Calculated properties

GGA-PBE predicts that YSc2InN4 (P2/m) (+1% uniaxial strain along [001], other dimensions held) has a calculated min. direct gap of 0.800 eV.
HSE gives MnFeTiO5 (Cm) a calculated min. direct gap of 2.385 eV and a maximum local spin moment of 3.911 Bohr magnetons.
HSE06@PBE predicts that HfCl4 (hafnium tetrachloride) (P2/c) (-2% uniaxial strain along [001]) has a calculated min. direct gap of 5.511 eV.
HSE predicts that ScNbO4 (scandium niobate) (P-4m2) has a calculated min. direct gap of 3.592 eV. When ScNbO4 (P2/c) is measured, the optical gap is 4.8 eV (from a fit with excitons, not a Tauc plot, at room temperature, by diffuse reflectance, on a powder).